DFT results

With DFT-PBEsol, we obtain for tetragonal Ta₂CaK₂O₇ (I4/mmm) a bulk modulus of 107 GPa.
With hybrid DFT (HSE06), we obtain for Fe2CoNi (F222) a density of states within about 0.4 eV of the Fermi level of 0.364 states/eV per atom, a spin polarisation near the Fermi level of -39.35 % and a largest spin moment on one atom of 3.262 μB.
Calculations on hexagonal Ba₃Na₃AsSb₂ (P6̄2m) with DFT (r2SCAN) (remark: without LO-TO splitting) yield a top optical phonon of 175 cm-1.
With DFT (r2SCAN), we obtain for Sr2InBiO6 (C2/m) a lowest optical phonon at the zone centre (negative if imaginary) of 67.81 cm⁻¹, a mean electronic relative permittivity of 4.766 and a long-wavelength refractive index (mean over directions) of 2.183.
With DFT-PBEsol, we obtain for tetragonal Sn₂PtPd₅ (I4/mmm) an energy of formation of -0.53 eV/atom.
Calculations on chalcopyrite MgSnAs2 (I-42d) with HISS+SOC yield a computed band gap of 1.59 eV.
With SOGGA, we obtain for tetragonal AlRhW₂ (I4/mmm) a density of states within about 0.2 eV of the Fermi level of 0.601 states/eV per atom and a mean Fermi velocity of 5.098 10⁵ m/s.
Calculations on trigonal GaBNP (P3m1) (under 8 GPa) with DFT (r2SCAN) (remark: without LO-TO splitting) yield a top optical phonon of 912 cm-1.
With DFT (r2SCAN), we obtain for monoclinic Al₃BNP₃ (Cm) an energy of formation of -0.51 eV/atom.
With DFT-PBEsol, we obtain for rhombohedral ordered BaS₀.₅Se₀.₅ (R3̄m) (-1.6% uniaxial deformation along [0001]) a volume of 33.4 Å³/atom.
Calculations on orthorhombic SnCa₂Se₂S (Imm2) ((001) in-plane biaxial strain of +2.25%) with TPSSh yield a computed band gap of 1.85 eV.
With DFT (r2SCAN), we obtain for L12-ordered CoNi₃ a density of states within about 0.4 eV of the Fermi level of 1.009 states/eV per atom, a spin polarisation near the Fermi level of -74.74 % and a largest spin moment on one atom of 1.946 μB. Experiment gives CoNi3 (alloy, Fm-3m) an ordered moment of 1.9 μB (for Co, neutron diffuse scattering).
With DFT (r2SCAN), we obtain for orthorhombic TaCs₃Te₂Po₂ (Fmm2) a hole mass (harmonic mean over directions) of 1.055 m_e.
With r2SCAN+D3(BJ), we obtain for tetragonal Al₃PdAg₃ (I4mm) a density of states within about 0.4 eV of the Fermi level of 0.259 states/eV per atom.
With DFT (LDA), we obtain for InAl2P2As (I-4m2) (-2.4% uniaxial strain along [110]) a computed smallest direct gap of 1.526 eV.
With AM05, we obtain for LaPdAg2 (R3m) an energy of formation of -0.32 eV/atom.
With WC, we obtain for monoclinic cadmium metastannate (CdSnO₃) (P2₁/m) a shear modulus (Hill average) of 29.76 GPa, a Young's modulus (Hill average) of 81.80 GPa, a Poisson's ratio (Hill average) of 0.374, a longitudinal speed of sound in a polycrystal of 4.965 km/s and a transverse speed of sound in a polycrystal of 2.225 km/s. When CdSnO3 (perovskite structure, Pnma) is measured, the longitudinal speed of sound is 6.33 km/s (polycrystal) and the transverse speed of sound is 3.38 km/s (polycrystal).
With DFT (r2SCAN), we obtain for orthorhombic Al₃Cu₄ (Immm) a lowest optical phonon at the zone centre (negative if imaginary) of 115.8 cm⁻¹.
With mBEEF, we obtain for tetragonal Al₃NAs₂ (I4̄m2) a computed smallest direct gap of 0.697 eV.
Calculations on orthorhombic ordered Ga₀.₇₅Al₀.₂₅P (Pmm2) with DFT (LDA) yield a computed band gap of 1.46 eV.
With DFT-PBEsol, we obtain for hexagonal Pt₂B (P6₃/mmc) an energy of formation of -0.20 eV/atom.
Calculations on rhombohedral ordered Si₀.₅Ge₀.₅ (R3̄m) ((112̄0) in-plane biaxial strain of +1%) with DFT (r2SCAN) yield a lattice constant c of 38.86 Å, a density of 3.845 g/cm³, a mean distance to the nearest neighbour of 2.406 Å, a shortest distance from Ge to its first shell of neighbours of 2.421 Å, a longest distance from Ge to its first shell of neighbours of 2.466 Å and a strain normal to the (11-20) plane of -0.416 %.
Calculations on orthorhombic In₂La₃ (Immm) ((010) in-plane biaxial strain of -3.6%) with DFT (r2SCAN) yield a lattice constant a of 5.136 Å, a lattice constant b of 7.645 Å, a lattice constant c of 7.833 Å, a density of 6.979 g/cm³, a mean distance to the nearest neighbour of 3.134 Å and a shortest distance from In to its first shell of neighbours of 2.982 Å.
Calculations on trigonal ordered WSe₁.₅Te₀.₅ (P3m1) ((0001) in-plane biaxial strain of -1.5%) with GW (G0W0@PBEsol) yield a computed smallest direct gap of 1.731 eV.
With DFT (r2SCAN), we obtain for LiTaIrIn (F-43m) a density of 13.02 g/cm³, a mean distance to the nearest neighbour of 2.737 Å, a lattice constant a of 6.321 Å and a mean distance from the In site to its 8 nearest neighbours of 2.737 Å.
With DFT-PBEsol, we obtain for rhombohedral MgPbSSe (R3m) (remark: doubtful) a static permittivity of 40.0.
With r2SCAN+D3(BJ), we obtain for AuCdI3 (C2/m) a volume of 34.9 Å³/atom.
Calculations on hexagonal ordered Mg₂PdSn₀.₅Ge₀.₅ (P6̄m2) with DFT (LDA) (remark: doubtful: it includes the strain energy of another functional's geometry) yield an energy of formation of -0.46 eV/atom.
Calculations on tetragonal Co₂HfB₂ (I4/mmm) with DFT (r2SCAN) yield an energy of formation of -0.64 eV/atom.
With hybrid DFT (HSE06), we obtain for Li2TeF6 (P-31m) a volume of 11.6 Å³/atom.
Calculations on rhombohedral RhAg₂CsF₆ (R3̄) (+1.6% uniaxial deformation along [112̄0]) with rev-vdW-DF2 yield an energy relative to the unstrained cell of 0.865 meV/atom and a uniaxial stress, positive in tension of 0.449 GPa.
Calculations on orthorhombic diantimony tritelluride (Sb₂Te₃) (Fdd2) with hybrid DFT (HSE06) yield a volume of 35.3 Å³/atom. Measurements on Sb2Te3 (R-3m) find a volume of 31.24 Å³/atom (diffraction).